Relaxed structures from a DFT study of Nb on Cu's site in Cu2O (Pn-3m)

They can include metastable forms and reference structures, such as a clean host or a free molecule. Learned potentials proposed many of the starting structures, and made any amorphous part.

A periodic cell (Cu35NbO18, charge +4), relaxed in r2SCAN with forces of up to 0.33 eV/Å left:
54
Lattice="0 -4.2466 -8.4931 -8.4931 0 4.2466 -4.2466 8.4931 0" pbc="T T T"
O -3.226 1.121 -7.515
Cu -4.272 2.193 -6.466
Cu -6.348 4.305 -6.454
Cu -4.324 -2.11 -6.441
Cu -2.203 0.028 -6.442
Cu -6.447 0.039 -6.333
O -1.143 -1.074 -5.419
O -5.248 3.305 -5.386
O -5.402 -1.099 -5.346
O -9.549 3.331 -5.225
Cu -4.325 -0.038 -4.295
Cu -6.311 2.215 -4.33
Cu -6.326 -2.16 -4.157
Cu -2.122 -2.06 -4.218
Cu -8.429 -0.011 -4.243
Cu -10.655 2.243 -4.246
Cu -4.175 4.265 -4.231
Cu -8.458 4.344 -4.13
O -3.244 1.035 -3.258
O -7.375 1.138 -3.27
O -7.368 -3.29 -3.089
O -7.343 5.368 -3.086
Cu -2.211 -0.088 -2.231
Cu -6.412 -0.009 -2.199
Cu -4.283 2.087 -2.171
Cu -8.449 -2.162 -2.068
Cu -8.384 2.119 -2.095
Cu -6.316 4.244 -2.058
Cu -8.503 6.369 -2.071
Cu -4.227 6.357 -2.054
Cu -10.486 4.244 -1.967
O -5.436 -1.111 -1.093
O -5.322 7.485 -1.054
O -9.433 3.117 -0.96
O -5.298 3.107 -1.035
Cu -8.614 -0.01 -0.068
Cu -4.368 -0.044 -0.042
Cu -6.396 2.031 -0.014
Cu -10.584 2.07 0.006
Cu -2.237 2.144 0.012
Cu -4.219 4.188 -0.025
Cu -10.665 6.285 0
Cu -6.42 6.419 0.007
Cu -8.448 4.221 0.125
O -7.505 0.981 1.033
O -3.285 1.023 1.014
O -7.472 5.408 1.133
O -11.636 5.259 1.176
Cu -8.489 2.152 2.038
Cu -6.449 0.043 2.204
Cu -10.585 4.144 2.206
Cu -8.516 6.476 2.208
O -9.494 3.071 3.269
Nb -8.66 0.432 4.072

A periodic cell (Cu35NbO18, charge +2, atomic moments summing to 1.5 μB), relaxed in r2SCAN with forces of up to 0.12 eV/Å left:
54
Lattice="0 -4.2466 -8.4931 -8.4931 0 4.2466 -4.2466 8.4931 0" pbc="T T T"
Nb -4.257 4.241 -8.473
O -3.215 1.095 -7.47
Cu -4.215 -2.118 -6.418
Cu -2.167 0.046 -6.386
Cu -4.254 2.2 -6.427
Cu -6.315 4.246 -6.441
O -5.26 -1.042 -5.369
O -1.113 -1.047 -5.355
O -9.537 3.238 -5.265
O -5.279 3.238 -5.311
Cu -6.292 -2.087 -4.271
Cu -4.238 0.022 -4.274
Cu -6.333 2.152 -4.271
Cu -2.12 -2.085 -4.234
Cu -8.461 0.007 -4.248
Cu -2.122 2.123 -4.245
Cu -10.664 2.216 -4.233
Cu -8.467 4.292 -4.201
Cu -4.197 4.254 -4.227
O -7.401 1.089 -3.224
O -3.225 1.109 -3.192
O -7.375 5.329 -3.153
O -7.319 -3.112 -3.128
Cu -6.378 -0.004 -2.168
Cu -2.182 0.005 -2.161
Cu -4.231 6.327 -2.153
Cu -8.48 -2.091 -2.112
Cu -4.238 -2.125 -2.13
Cu -8.441 2.101 -2.111
Cu -4.296 2.149 -2.126
Cu -10.547 4.235 -2.094
Cu -6.352 4.251 -2.079
O -5.348 -1.086 -1.104
O -5.388 7.358 -1.144
O -9.511 3.142 -1.046
O -5.34 3.158 -1.014
Cu -8.53 -0.019 -0.032
Cu -4.27 -0.044 -0.047
Cu -2.075 2.031 -0.009
Cu -6.411 2.096 0.031
Cu -8.492 4.24 0.019
Cu -4.277 4.243 0.004
Cu -10.608 6.331 -0.025
Cu -6.424 6.355 0.016
O -3.206 1.012 1.023
O -7.465 1.003 1.065
O -11.607 5.28 1.09
O -7.471 5.315 1.109
Cu -10.556 4.201 2.137
Cu -6.374 4.253 2.12
Cu -6.43 0 2.201
Cu -8.485 2.04 2.184
Cu -8.523 6.378 2.168
O -9.519 3.149 3.228

A periodic cell (Cu35NbO18), relaxed in r2SCAN with forces of up to 0.58 eV/Å left:
54
Lattice="0 -4.2466 -8.4931 -8.4931 0 4.2466 -4.2466 8.4931 0" pbc="T T T"
O -3.229 1.13 -7.472
Cu -4.232 -2.266 -6.283
Cu -6.248 -0.147 -6.318
Cu -2.237 0.088 -6.305
Cu -4.22 2.212 -6.31
Cu -6.409 4.148 -6.197
O -9.374 2.987 -5.413
Cu -3.997 4.689 -5.346
O -5.323 -1.244 -5.172
O -1.188 -0.939 -5.193
O -5.33 3.103 -5.089
Cu -8.651 0.071 -4.274
Cu -10.52 1.993 -4.341
Cu -8.385 4.106 -4.275
Cu -2.218 -2.051 -4.148
Cu -6.886 -1.689 -4.076
Cu -4.284 -0.126 -4.131
Cu -2.155 2.046 -4.123
Cu -6.421 2.102 -4.056
O -10.869 4.786 -4.102
Nb -8.386 -3.881 -3.797
O -3.58 5.26 -3.41
O -7.563 1.045 -3.075
O -3.227 0.968 -3.068
O -7.485 5.278 -3.131
Cu -8.668 -1.735 -2.405
Cu -10.454 4.065 -2.34
Cu -4.316 6.433 -2.167
Cu -6.468 -0.067 -2.056
Cu -2.032 0.077 -1.96
Cu -4.319 2.025 -2.02
Cu -8.547 2.136 -1.977
Cu -6.458 4.223 -2.012
Cu -8.53 6.325 -2.034
O -5.354 -1.103 -0.974
O -5.377 3.124 -0.982
O -9.602 3.19 -0.889
O -5.074 7.623 -0.879
Cu -4.235 -0.033 0.049
Cu -2.149 2.197 -0.021
Cu -8.373 4.201 0.038
Cu -4.276 4.244 -0.005
Cu -10.833 6.335 -0.042
Cu -6.125 6.427 0.087
Cu -8.574 0.044 0.163
Cu -6.381 2.074 0.169
O -7.162 5.203 1.007
O -3.089 1.008 1.094
O -7.445 1.025 1.268
Cu -10.947 4.293 1.931
Cu -6.219 -0.15 2.041
Cu -8.261 6.218 2.064
Cu -8.581 2.177 2.207
O -9.772 3.355 3.019

A periodic cell (Cu35NbO18, charge -2), relaxed in r2SCAN with forces of up to 0.69 eV/Å left:
54
Lattice="0 -4.2466 -8.4931 -8.4931 0 4.2466 -4.2466 8.4931 0" pbc="T T T"
O -3.379 1.02 -7.52
Cu -6.234 -0.079 -6.363
Cu -2.277 0.109 -6.366
Cu -4.24 -2.235 -6.326
Cu -4.175 2.291 -6.294
Cu -6.376 4.169 -6.239
O -1.168 -0.832 -5.254
O -9.43 2.936 -5.326
Cu -4.08 4.681 -5.348
O -5.281 -1.162 -5.229
O -5.407 3.084 -5.062
Cu -10.61 1.963 -4.267
Cu -8.4 4.137 -4.27
Cu -2.163 -1.992 -4.217
Cu -6.905 -1.642 -4.212
Cu -4.238 -0.084 -4.167
Cu -8.759 0.003 -4.248
Cu -2.097 2.054 -4.071
Cu -6.524 2.102 -4.048
O -10.554 4.93 -3.908
Nb -8.083 -3.9 -3.833
O -3.652 5.294 -3.416
O -7.429 5.347 -3.188
O -7.625 0.996 -3.076
O -3.186 0.959 -3.054
Cu -8.707 -1.871 -2.421
Cu -10.584 3.803 -2.162
Cu -4.288 6.498 -2.17
Cu -6.509 -0.139 -2.093
Cu -6.512 4.164 -2.103
Cu -4.345 1.968 -2.039
Cu -8.449 6.379 -2.048
Cu -1.96 0.124 -1.934
Cu -8.489 2.115 -1.914
O -5.482 3.032 -1.054
O -5.359 -1.138 -1
O -4.967 7.694 -0.874
O -9.454 3.167 -0.756
Cu -10.895 6.324 -0.113
Cu -4.257 -0.072 0.042
Cu -2.184 2.176 -0.025
Cu -4.366 4.097 -0.039
Cu -8.529 0.075 0.126
Cu -8.265 4.255 0.089
Cu -6.062 6.563 0.108
Cu -6.428 2.02 0.176
O -7.118 5.353 1.016
O -3.138 0.989 1.077
O -7.432 0.981 1.321
Cu -11.066 4.294 1.926
Cu -6.228 -0.233 2.06
Cu -8.262 6.268 2.118
Cu -8.541 2.203 2.28
O -9.889 3.364 2.978

A periodic cell (Cu35NbO18, charge -1, atomic moments summing to 0.8 μB), relaxed in r2SCAN with forces of up to 0.64 eV/Å left:
54
Lattice="0 -4.2466 -8.4931 -8.4931 0 4.2466 -4.2466 8.4931 0" pbc="T T T"
O -3.257 1.134 -7.482
Cu -4.229 -2.271 -6.28
Cu -6.25 -0.146 -6.317
Cu -2.262 0.108 -6.313
Cu -4.226 2.243 -6.303
Cu -6.36 4.153 -6.205
O -9.363 2.974 -5.403
Cu -4.002 4.702 -5.366
O -5.315 -1.241 -5.177
O -1.209 -0.907 -5.202
O -5.32 3.107 -5.046
Cu -8.692 0.046 -4.258
Cu -10.518 1.989 -4.329
Cu -8.36 4.098 -4.271
Cu -2.214 -2.037 -4.154
Cu -6.915 -1.68 -4.119
Cu -4.293 -0.116 -4.13
Cu -2.155 2.045 -4.112
O -10.785 4.801 -4.088
Cu -6.425 2.1 -4.035
Nb -8.314 -3.902 -3.847
O -3.58 5.276 -3.425
O -3.231 0.968 -3.061
O -7.593 1.055 -3.071
O -7.462 5.283 -3.132
Cu -8.666 -1.77 -2.396
Cu -10.43 4.078 -2.323
Cu -4.317 6.436 -2.184
Cu -6.495 -0.085 -2.076
Cu -2.03 0.086 -1.954
Cu -4.33 2.013 -2.011
Cu -8.552 2.153 -1.96
Cu -6.462 4.207 -2.009
Cu -8.512 6.338 -2.048
O -5.344 -1.091 -0.996
O -5.391 3.106 -0.972
O -9.606 3.198 -0.866
O -5.076 7.607 -0.896
Cu -10.837 6.348 -0.081
Cu -4.233 -0.038 0.049
Cu -2.143 2.185 0.003
Cu -8.373 4.208 0.049
Cu -4.286 4.219 0.006
Cu -6.123 6.437 0.096
Cu -8.58 0.057 0.151
Cu -6.396 2.06 0.179
O -7.156 5.207 1.007
O -3.094 0.991 1.107
O -7.444 1.003 1.278
Cu -10.971 4.296 1.919
Cu -6.206 -0.177 2.032
Cu -8.251 6.215 2.07
Cu -8.584 2.171 2.22
O -9.816 3.357 3.004

A periodic cell (Cu35NbO18, charge +1, atomic moments summing to 2.4 μB), relaxed in r2SCAN with forces of up to 0.12 eV/Å left:
54
Lattice="0 -4.2466 -8.4931 -8.4931 0 4.2466 -4.2466 8.4931 0" pbc="T T T"
Nb -4.249 4.225 -8.467
O -3.194 1.084 -7.436
Cu -4.24 -2.134 -6.425
Cu -2.163 0.014 -6.372
Cu -4.256 2.175 -6.382
Cu -6.319 4.235 -6.417
O -5.259 -1.035 -5.373
O -1.105 -1.068 -5.34
O -9.517 3.237 -5.273
O -5.29 3.219 -5.262
Cu -6.326 -2.111 -4.341
Cu -8.498 0.002 -4.265
Cu -4.241 0.024 -4.271
Cu -2.118 -2.098 -4.223
Cu -6.359 2.148 -4.234
Cu -2.127 2.129 -4.243
Cu -10.646 2.208 -4.227
Cu -8.448 4.276 -4.204
Cu -4.205 4.254 -4.208
O -7.44 1.069 -3.22
O -3.229 1.112 -3.193
O -7.315 -3.102 -3.139
O -7.375 5.321 -3.142
Cu -6.394 -0.002 -2.17
Cu -8.54 -2.133 -2.149
Cu -4.235 -2.124 -2.136
Cu -2.168 0.045 -2.143
Cu -8.466 2.099 -2.111
Cu -4.286 2.157 -2.119
Cu -10.578 4.205 -2.117
Cu -6.341 4.251 -2.078
Cu -4.17 6.372 -2.131
O -5.39 7.361 -1.154
O -5.342 -1.076 -1.126
O -9.521 3.153 -1.045
O -5.316 3.179 -1.009
Cu -8.52 -0.016 -0.045
Cu -4.285 -0.03 -0.046
Cu -2.087 2.027 -0.008
Cu -6.398 2.099 0.005
Cu -8.492 4.247 0.013
Cu -4.243 4.242 0.024
Cu -10.598 6.344 -0.043
Cu -6.377 6.395 0.081
O -7.453 1.014 1.033
O -3.221 1.001 1.036
O -11.601 5.302 1.073
O -7.464 5.316 1.101
Cu -8.487 2.058 2.146
Cu -10.562 4.221 2.126
Cu -6.374 4.255 2.117
Cu -6.418 0.004 2.185
Cu -8.493 6.389 2.174
O -9.541 3.15 3.199

A periodic cell (Cu35NbO18, charge +3, atomic moments summing to 0.8 μB), relaxed in r2SCAN:
54
Lattice="0 -4.2466 -8.4931 -8.4931 0 4.2466 -4.2466 8.4931 0" pbc="T T T"
O -3.239 1.187 -7.525
Cu -4.275 2.27 -6.477
Cu -6.35 4.315 -6.462
Cu -4.277 -2.12 -6.427
Cu -2.225 0.096 -6.442
Cu -6.408 0 -6.325
O -1.173 -1.033 -5.436
O -5.263 3.326 -5.359
O -5.326 -1.09 -5.323
O -9.522 3.345 -5.25
Cu -8.442 0.001 -4.251
Cu -6.317 2.215 -4.327
Cu -10.667 2.298 -4.277
Cu -6.325 -2.131 -4.178
Cu -2.122 -2.052 -4.239
Cu -4.275 -0.022 -4.25
Cu -2.11 2.085 -4.234
Cu -8.427 4.348 -4.158
Cu -4.172 4.282 -4.22
O -7.385 1.141 -3.28
O -3.228 1.067 -3.198
O -7.363 -3.233 -3.082
O -7.335 5.376 -3.097
Cu -2.216 -0.066 -2.164
Cu -6.415 -0.001 -2.217
Cu -8.5 -2.104 -2.129
Cu -8.422 2.12 -2.131
Cu -4.282 2.119 -2.124
Cu -8.504 6.37 -2.089
Cu -4.239 6.353 -2.066
Cu -10.506 4.256 -1.983
Cu -6.326 4.26 -2.048
O -5.436 -1.102 -1.123
O -9.469 3.111 -0.992
O -5.313 3.139 -1.006
O -5.392 7.39 -1.044
Cu -8.616 -0.003 -0.078
Cu -4.373 -0.035 -0.074
Cu -6.418 2.066 0.001
Cu -2.175 2.074 0.002
Cu -4.264 4.259 -0.009
Cu -10.649 6.316 -0.001
Cu -6.461 6.317 0.024
Cu -8.481 4.195 0.109
O -7.515 0.989 1.027
O -3.289 1.013 0.99
O -11.624 5.289 1.166
O -7.502 5.328 1.17
Cu -8.496 2.115 2.083
Cu -6.432 0.034 2.171
Cu -10.566 4.18 2.187
Cu -8.526 6.448 2.21
O -9.508 3.102 3.254
Nb -8.559 0.27 4.059

A periodic cell (Cu35NbO18, charge +2, atomic moments summing to 1.6 μB), relaxed in r2SCAN with forces of up to 0.13 eV/Å left:
54
Lattice="0 -4.2466 -8.4931 -8.4931 0 4.2466 -4.2466 8.4931 0" pbc="T T T"
O -3.22 1.137 -7.433
Cu -6.339 4.298 -6.452
Cu -4.413 -2.133 -6.409
Cu -2.2 -0.032 -6.446
Cu -4.244 2.199 -6.333
O -1.156 -1.107 -5.378
O -5.431 -0.973 -5.41
O -9.582 3.201 -5.336
O -5.239 3.345 -5.288
Cu -6.359 2.197 -4.359
Cu -6.306 -2.143 -4.277
Cu -8.473 -0.205 -4.308
Cu -4.348 0.066 -4.341
Cu -2.202 -2.094 -4.245
Cu -10.591 2.138 -4.237
Cu -8.541 4.266 -4.244
Cu -4.107 4.265 -4.145
O -7.484 1.072 -3.413
O -3.226 1.038 -3.251
O -7.484 5.336 -3.175
O -7.359 -3.233 -3.144
Cu -2.211 -0.145 -2.271
Cu -6.508 -0.02 -2.285
Cu -4.351 -2.104 -2.164
Cu -8.483 2.088 -2.242
Cu -4.207 2.153 -2.17
Cu -6.353 4.306 -2.164
Cu -10.531 4.193 -2.07
Cu -8.444 -2.222 -1.978
Cu -4.06 6.384 -2.036
O -5.538 -1.123 -1.167
O -5.259 3.256 -1.139
O -5.158 7.621 -1.141
O -9.453 3.11 -1.045
Cu -8.525 -0.026 -0.153
Cu -6.338 2.127 -0.171
Cu -4.463 -0.102 -0.066
Cu -6.279 6.587 -0.052
Cu -10.563 2.092 0.016
Cu -8.43 4.256 -0.02
Cu -4.202 4.284 -0.042
Cu -10.666 6.251 0.019
Cu -2.571 2.191 0.054
O -7.374 1.004 0.837
O -7.411 5.486 0.913
O -3.451 0.909 1.098
O -11.49 5.173 1.28
Cu -8.374 2.296 1.75
Cu -6.463 4.349 2.006
Cu -8.497 6.449 2.05
Cu -6.424 0.027 2.097
Cu -10.48 3.913 2.24
O -9.452 2.675 3.325
Nb -8.731 0.758 3.996

A periodic cell (Cu35NbO18), relaxed in r2SCAN with forces of up to 0.50 eV/Å left:
54
Lattice="0 -4.2466 -8.4931 -8.4931 0 4.2466 -4.2466 8.4931 0" pbc="T T T"
O -2.886 0.936 -7.264
Cu -4.287 -2.06 -6.364
Cu -6.357 4.338 -6.38
Cu -1.841 -0.151 -6.272
Cu -4.002 2.028 -6.153
O -9.666 3.219 -5.368
O -5.201 3.294 -5.373
O -5.335 -0.961 -5.31
O -0.826 -1.241 -5.221
Cu -6.431 -2.129 -4.383
Cu -6.29 2.219 -4.352
Cu -8.46 0.002 -4.337
Cu -4.229 0.099 -4.266
Cu -8.604 4.308 -4.319
Cu -2.062 -2.127 -4.17
Cu -10.505 2.071 -4.19
Cu -4.198 4.318 -4.213
O -7.511 -3.324 -3.45
O -7.407 1.158 -3.337
O -3.104 1.065 -3.169
O -7.518 5.326 -3.232
Cu -4.316 6.904 -2.363
Cu -10.638 4.198 -2.297
Cu -8.44 -2.264 -2.24
Cu -6.443 0.032 -2.248
Cu -8.461 2.164 -2.199
Cu -4.142 2.228 -2.178
Cu -4.328 -2.109 -2.142
Cu -6.343 4.393 -2.143
Cu -2.128 -0.114 -1.967
O -5.469 -1.053 -1.135
O -9.562 3.218 -1.15
O -5.134 3.408 -1.144
Cu -6.778 6.569 -0.38
Cu -4.227 -0.044 -0.151
Nb -4.55 8.138 -0.176
Cu -8.359 0.103 -0.119
Cu -2.147 1.991 -0.056
Cu -6.222 2.347 -0.108
Cu -8.533 4.294 -0.065
Cu -10.602 2.141 -0.049
Cu -10.711 6.396 0.027
Cu -3.989 4.22 0.075
O -4.969 6.53 0.438
O -7.33 1.279 0.887
O -7.503 5.358 1.013
O -3.293 1.049 1.078
O -11.751 5.401 1.184
Cu -8.472 2.197 2.003
Cu -6.532 0.029 2.055
Cu -6.428 4.315 2.088
Cu -8.612 6.374 2.071
Cu -10.651 4.288 2.185
O -9.565 3.122 3.17

A periodic cell (Cu35NbO18), relaxed in r2SCAN with forces of up to 0.71 eV/Å left:
54
Lattice="0 -4.2466 -8.4931 -8.4931 0 4.2466 -4.2466 8.4931 0" pbc="T T T"
O -2.996 0.923 -7.335
Cu -6.435 4.214 -6.488
Cu -4.277 -2.118 -6.353
Cu -4.151 2.027 -6.396
Cu -6.356 -0.05 -6.33
Cu -1.949 -0.058 -6.211
O -5.29 3.172 -5.469
O -9.617 2.957 -5.277
O -5.337 -1.129 -5.209
O -0.959 -1.05 -5.007
Cu -11.344 2.405 -4.451
Cu -6.313 2.113 -4.324
Cu -8.595 4.099 -4.278
Cu -4.32 4.231 -4.271
Cu -6.478 -2.141 -4.159
Cu -8.395 0.042 -4.222
Cu -4.253 -0.046 -4.19
Cu -2.098 2.055 -4.236
Cu -2.129 -2.125 -4.058
O -7.634 -3.23 -3.159
O -3.113 0.944 -3.16
O -7.581 5.223 -3.232
O -7.327 1.1 -3.142
O -3.45 5.327 -3.063
Cu -4.162 2.111 -2.21
Cu -10.746 4.154 -2.16
Cu -6.412 4.253 -2.17
Cu -8.598 6.302 -2.11
Cu -2.417 -0.51 -2.005
Cu -6.371 -0.045 -2.049
Cu -8.416 2.127 -2.045
Cu -8.52 -2.147 -1.924
Cu -4.685 6.237 -1.786
O -0.731 0.585 -1.736
O -5.174 3.285 -1.197
O -9.591 3.184 -1.076
O -5.413 -1.203 -0.964
Nb -0.368 -0.046 -0.134
Cu -6.129 2.202 -0.073
Cu -6.437 6.547 -0.062
Cu -4.192 -0.115 -0.045
Cu -2.134 2.299 0.042
Cu -8.481 4.202 0.019
Cu -4.102 4.228 0.004
Cu -8.26 0.119 0.07
Cu -10.817 6.307 0.096
O -3.223 1.127 1.002
O -7.361 5.27 1.038
O -7.126 1.207 1.079
Cu -8.292 2.408 2.042
Cu -10.715 4.312 2.138
Cu -8.48 6.264 2.124
Cu -6.257 -0.04 2.156
O -9.531 3.336 3.179

A periodic cell (Cu35NbO18, atomic moments summing to 1.6 μB), relaxed in r2SCAN with forces of up to 0.45 eV/Å left:
54
Lattice="0 -4.2466 -8.4931 -8.4931 0 4.2466 -4.2466 8.4931 0" pbc="T T T"
O -3.142 1.049 -7.332
Cu -4.271 -2.053 -6.447
Cu -2.027 -0.053 -6.391
Cu -4.139 2.08 -6.077
Cu -6.379 4.292 -6.142
O -5.308 -0.863 -5.477
O -0.923 -1.131 -5.389
O -9.57 3.109 -5.4
O -5.216 3.28 -5.054
Cu -6.284 -1.996 -4.413
Cu -8.497 4.215 -4.372
Cu -2.047 -2.152 -4.331
Cu -8.534 -0.037 -4.343
Cu -4.25 0.105 -4.293
Cu -10.661 2.123 -4.25
Cu -2.167 2.057 -4.246
Cu -6.359 2.164 -4.175
Cu -4.17 4.371 -4.044
O -7.297 -3.182 -3.417
O -7.478 1.025 -3.266
O -7.46 5.315 -3.314
O -3.152 0.991 -3.092
Cu -8.423 -2.149 -2.333
Cu -10.55 4.197 -2.291
Cu -4.248 -2.137 -2.201
Cu -6.38 -0.032 -2.23
Cu -8.537 2.06 -2.172
Cu -6.344 4.369 -2.173
Cu -4.47 6.726 -2.237
Cu -1.858 -0.048 -2.118
Cu -4.187 2.163 -2.117
O -5.315 -1.069 -1.144
O -9.617 3.12 -1.111
O -5.253 3.302 -1.119
Cu -6.464 6.461 -0.648
Cu -8.445 0.019 -0.054
Cu -6.289 2.205 -0.055
Cu -8.543 4.257 -0.136
Nb -4.373 8.331 -0.137
Cu -4.216 -0.066 -0.034
Cu -2.063 1.902 -0.026
Cu -4.199 4.273 0.045
Cu -10.605 6.44 0.024
O -7.442 5.407 0.769
O -5.288 7.161 0.823
O -7.371 1.133 0.984
O -3.222 0.979 1.135
O -11.671 5.526 1.217
Cu -6.417 4.372 1.902
Cu -8.514 6.353 1.942
Cu -6.386 -0.036 2.04
Cu -8.545 2.126 2.008
Cu -10.669 4.312 2.18
O -9.62 3.123 3.128

A periodic cell (Cu35NbO18, charge -2), relaxed in r2SCAN with forces of up to 0.44 eV/Å left:
54
Lattice="0 -4.2466 -8.4931 -8.4931 0 4.2466 -4.2466 8.4931 0" pbc="T T T"
O -3.114 1.026 -7.313
O -3.061 -3.102 -7.214
Cu -4.282 2.546 -6.775
Cu -6.069 4.136 -6.431
Cu -4.274 -2.154 -6.182
Cu -2.123 -0.049 -6.202
O -9.236 2.959 -5.398
O -5.426 -1.129 -5.14
O -1.063 -1.094 -5.086
O -5.35 2.89 -5.04
Cu -8.727 -0.022 -4.369
Cu -10.425 1.987 -4.235
Cu -2.138 2.036 -4.192
Cu -8.523 4.134 -4.166
Cu -4.328 -0.105 -4.062
Cu -4.429 4.173 -4.125
Cu -6.079 -2.646 -4.042
O -8.053 -2.294 -3.961
Cu -2.18 -2.106 -4.012
Cu -6.465 1.885 -4.029
O -7.664 0.855 -3.073
O -3.135 0.922 -3.075
O -7.598 5.306 -3.063
Cu -10.745 4.006 -2.518
Cu -8.691 -1.99 -2.234
Cu -8.672 2.067 -2.071
Cu -4.225 2.071 -2.096
Cu -4.418 -2.1 -2.004
Cu -6.466 -0.011 -1.954
Cu -6.386 4.349 -2.048
Cu -4.836 6.46 -1.994
Cu -2.189 -0.139 -1.736
O -5.242 3.259 -1.08
O -9.707 3.225 -1.045
O -5.33 -0.98 -0.85
Cu -2.282 2.146 -0.1
Cu -8.465 4.197 -0.081
Cu -6.294 2.218 0.015
Cu -8.45 0.094 0.086
Cu -4.196 4.277 0.067
Cu -10.803 6.483 0.086
Cu -6.209 6.759 0.071
Cu -4.103 0.003 0.195
O -7.189 5.19 0.828
O -12.026 5.492 1.043
O -7.302 1.155 1.115
Cu -8.624 2.226 1.901
Cu -10.934 4.358 1.992
Cu -8.189 6.2 1.998
Cu -5.969 0.072 2.079
Cu -6.338 4.139 2.105
O -9.823 3.241 2.932
O -11.832 7.571 2.887
Nb -8.424 0.108 4.112

A periodic cell (Cu35NbO18, charge -2, atomic moments summing to 1.7 μB), relaxed in r2SCAN with forces of up to 0.18 eV/Å left:
54
Lattice="0 -4.2466 -8.4931 -8.4931 0 4.2466 -4.2466 8.4931 0" pbc="T T T"
O -3.126 1.085 -7.408
Cu -4.239 2.411 -6.561
Cu -6.248 4.19 -6.339
Cu -4.315 -2.144 -6.207
Cu -2.188 0.006 -6.244
O -9.178 3.029 -5.425
O -5.502 -1.167 -5.156
O -1.141 -1.047 -5.11
O -5.37 3.032 -5.119
Cu -8.705 0.02 -4.435
Nb -8.446 -4.188 -4.258
Cu -10.35 2.034 -4.257
Cu -2.133 1.956 -4.187
Cu -4.42 4.302 -4.19
Cu -4.357 -0.166 -4.111
Cu -6.473 1.938 -4.149
Cu -8.51 4.195 -4.144
Cu -2.155 -2.119 -3.996
Cu -6.117 -2.626 -3.942
O -8.114 -2.305 -3.945
O -7.608 0.874 -3.156
O -3.163 0.836 -3.116
O -7.5 5.274 -3
Cu -10.675 4.021 -2.44
Cu -8.741 -1.893 -2.258
Cu -8.639 2.019 -2.108
Cu -4.202 1.975 -2.092
Cu -6.46 -0.024 -2.016
Cu -6.303 4.292 -2.012
Cu -8.664 6.352 -2.027
Cu -4.832 6.459 -1.934
Cu -2.104 -0.044 -1.695
O -5.21 3.146 -1.058
O -9.66 3.121 -1.008
O -5.315 -0.965 -0.905
Cu -2.264 2.199 -0.132
Cu -8.452 4.148 -0.061
Cu -4.188 4.273 0.011
Cu -4.105 0.041 0.143
Cu -8.499 0.063 0.117
Cu -6.27 2.115 0.051
Cu -10.784 6.529 0.058
Cu -6.236 6.771 0.092
O -7.191 5.191 0.812
O -12.015 5.571 1.03
O -7.331 1.091 1.147
O -3.073 1.195 1.234
Cu -8.675 2.13 1.954
Cu -10.908 4.434 1.952
Cu -8.183 6.229 1.971
Cu -6.001 0.043 2.073
Cu -6.392 4.127 2.104
O -9.825 3.296 2.891
O -11.799 7.47 3.079
